Computed values

We ran PBE+rVV10L on the (001) surface plane of CrB-type calcium monosilicide (3.9 Å film) (remark: doubtful: it includes the strain energy of another functional's geometry) and found that its surface energy is 1.0 J/m2.
When a slab cut parallel to the (111) plane of elemental rhodium (about 9 Å thick, with Pt for the outermost Rh) is calculated with WC, the calculated band gap is 0.0 eV.
We ran GGA-PBE on the (11-20) surface of Ni2Cu5 (space group R-3m) (3.8 Å film) and found that its calculated band gap is 0.0 eV.
When an Al_Ga center in GaIn2ScO6 (space group R3) (1 in 4) is calculated with MACE-MPA-0 (machine-learned potential), the substitution energy is -2.7 eV.
We ran GGA-PBE on the (001) surface plane of RhRu (space group C2/m) (9.2 Å film) and found that its mean distance to the nearest neighbour is 2.625 Å, its distance between the film's outermost nuclei is 7.896 Å and its shortest distance between two atoms is 2.598 Å.
We ran GGA-PBEsol on the (110) surface plane of Al2YN3 (space group Cmc2_1) (10.0 Å film) and found that its calculated smallest direct gap is 2.068 eV.
We ran GGA-PBE on a slab cut parallel to the (11-20) plane of Ga2Y (about 8 Å thick, with Si for the outermost Ga) (remark: doubtful) and found that its density of states within about 0.2 eV of the Fermi level is 0.452 states/eV per atom.
We ran GGA-PBE on CrHf2N3 (space group Fmmm) and found that its density of states within about 0.4 eV of the Fermi level is 0.313 states/eV per atom, its spin polarisation near the Fermi level is 1.89 % and its largest spin moment on one atom is 2.617 μB.
When the (11-20) surface plane of NbTaLi2O6 (space group R-3) (7.8 Å film) is calculated with GGA-PBE, the ionization potential is 6.9 eV.
We ran GGA-PBE on the (001) surface plane of nickel monoaluminide (space group P2_13) (11.6 Å film) and found that its mean distance to the nearest neighbour is 2.414 Å, its distance between the film's outermost nuclei is 9.959 Å and its shortest distance between two atoms is 2.373 Å.
When a V_Cu⁰ center in Al2AgCuSe4 (space group I-4) (32-atom cell, from the pure elements) is calculated with GGA-PBEsol, the formation energy is 0.6 eV.
We ran HSE06@PBE on a two-dimensional crystal of Bi2OSe2 and found that its ionization potential is 5.6 eV.
We ran GGA-PBE on the (110) surface of AuIn2 (space group Fm-3m) (9.2 Å film) (remark: doubtful: it includes the strain energy of another functional's geometry) and found that its surface energy is 0.5 J/m2.
Experimentally, WSi2 (I4/mmm) has a work function of 4.62 eV. When the (0001) surface plane of hexagonal tungsten silicide (8.9 Å film) is calculated with GGA-PBE, the work function is 4.3 eV.
When TiTa2Co9 (space group P3m1) is calculated with r²SCAN+rVV10 (remark: doubtful), the density of states within about 0.4 eV of the Fermi level is 1.112 states/eV per atom, the spin polarisation near the Fermi level is -37.73 % and the largest spin moment on one atom is 1.839 μB.
When TiSiCO6 (space group P2) is calculated with GGA-PBEsol (remark: doubtful: the cell and its end members may not have kept one structure), the energy of mixing from TiSi2O6 and TiC2O6 in the C222 structure is -1.690 meV/atom.
When the (001) surface of CoAl6 (space group C2/m) (12.7 Å film) is calculated with optB88-vdW (remark: doubtful: it includes the strain energy of another functional's geometry), the surface energy is 1.0 J/m2.
We ran GGA-PBE on ScIn3O6 (space group R3) and found that its electron effective mass is 0.26 m_e.
When a slab cut parallel to the (110) plane of dimagnesium plumbide (about 10 Å thick, with Sn for the outermost Pb) is calculated with LDA, the work function is 3.8 eV.
When a neutral N vacancy (site 2 of 4) in Sc4AlInN6 (space group Cmmm) (24-atom cell, from the pure elements) is calculated with GGA-PBE, the formation energy is 1.6 eV.
When Nb2Hf4TiTaSi8 (space group Cmmm) is calculated with PET-OMAD-S (machine-learned potential), the shear modulus (Hill average) is 45.97 GPa, the Young's modulus (Hill average) is 124.7 GPa, the highest zone-centre vibration of the computed cell is 369.7 cm⁻¹, the Poisson's ratio (Hill average) is 0.356, the longitudinal speed of sound in a polycrystal is 4.875 km/s and the transverse speed of sound in a polycrystal is 2.303 km/s.
We ran r²SCAN on the (010) surface of Ag4SeTe (space group Pc) (4.3 Å film) and found that its mean distance to the nearest neighbour is 2.552 Å, its distance between the film's outermost nuclei is 5.468 Å and its shortest distance between two atoms is 2.464 Å.
We ran GGA-PBE on Si2SnGe (space group Pmm2) and found that its bulk modulus is 63 GPa.
As measured, TaC (Fm-3m) has a volume of 11.04 Å³/atom (diffraction). When rock-salt tantalum(IV) carbide is calculated with GGA-PBE, the volume is 11 Å³/atom.
We ran Stillinger-Weber (force field) on Cd10SeSTe8 (space group Cm) and found that its transverse speed of sound in a polycrystal is 1.947 km/s and its elastic Debye temperature is 203.1 K.
When the (110) surface of Li2ZnGe (space group F-43m) (4.3 Å film) is calculated with GGA-PBE (remark: doubtful: it includes the strain energy of another functional's geometry), the surface energy is 0.6 J/m2.
When CaCN2 (trigonal, R-3m) is measured, the density is 2.29 g/cm³ (293 K). We ran GGA-PBEsol on calcium carbodiimide (space group C2/m) and found that its lattice constant a is 6.343 Å, its lattice constant b is 3.662 Å, its lattice constant c is 5.363 Å, its density is 2.325 g/cm³, its mean distance to the nearest neighbour is 1.537 Å and its mean distance from Ca to its 6 nearest neighbours is 2.445 Å.
When a P_As center in a sheet of WAsBr (under +2% of biaxial strain in its plane, 1 in 12) is calculated with LAK (remark: doubtful), the ionization potential is 6.1 eV.
We ran rVV10 on a sheet of 3R-MoS2 (space group R3m) (2 layers) and found that its cleavage energy is 0.5 J/m2.
When TiO2 (P42/mnm) is measured, the volume is 10.41 Å³/atom (diffraction). When rutile (titanium(IV) oxide) is calculated with PET-OMat-S (machine-learned potential), the volume is 11 Å³/atom.
When Ga2In2AsSb3 (space group Amm2) is calculated with GGA-PBEsol (remark: doubtful), the shear modulus (Hill average) is 25.13 GPa, the Young's modulus (Hill average) is 64.45 GPa, the Poisson's ratio (Hill average) is 0.282, the Vickers hardness (empirical estimate) is 3.795 GPa, the longitudinal speed of sound in a polycrystal is 3.844 km/s and the transverse speed of sound in a polycrystal is 2.118 km/s.
We ran GGA-PBE on the (110) surface plane of AlSc2N3 (space group I4/mmm) (11.0 Å film) and found that its mean distance to the nearest neighbour is 2.083 Å, its distance between the film's outermost nuclei is 8.824 Å and its shortest distance between two atoms is 2.007 Å.